First-principles data

- rhombohedral Ba$_{2}$PCl (R$\bar{3}$m): r²SCAN atomic volume 36 A^3/atom [experiment: volume 35.15 Å³/atom (diffraction)]
- hexagonal FeCaOS (P6$_{3}$mc): r²SCAN atomic volume 17 A^3/atom [experiment: volume 17.29 Å³/atom (293 K, diffraction)]
- palmierite-type Nb$_{2}$Ba$_{3}$O$_{8}$: PBE atomic volume 18 A^3/atom [experiment: volume 17.29 Å³/atom (diffraction)]
- monoclinic BiLaBa$_{2}$O$_{6}$ (C2/m): r²SCAN+rVV10 atomic volume 17 A^3/atom
- CaLuTa2N4 (Pnnm): r²SCAN atomic volume 12 A^3/atom
- orthorhombic LaBa$_{2}$KS$_{4}$ (Cmmm): r²SCAN+rVV10 atomic volume 31 A^3/atom
- B2 ZnZr: r²SCAN atomic volume 18 A^3/atom [experiment: volume 18.56 Å³/atom (diffraction)]
- rhombohedral AgK$_{2}$I (R$\bar{3}$m): r²SCAN+rVV10 atomic volume 42 A^3/atom
- trigonal Fe$_{2}$Cs$_{3}$Cl$_{9}$ (P$\bar{3}$m1): r²SCAN+rVV10 atomic volume 27 A^3/atom [experiment: Fe2Cs3Cl9 (P63/mmc): volume 28.79 Å³/atom (diffraction)]
- trigonal RbCs$_{2}$Cl$_{3}$ (P$\bar{3}$m1): r²SCAN+rVV10 atomic volume 39 A^3/atom
- m-Ni$_{4}$B$_{3}$: r²SCAN atomic volume 8 A^3/atom [experiment: volume 8.52 Å³/atom (diffraction)]
- Ti6PbBi (F4132): r²SCAN atomic volume 19 A^3/atom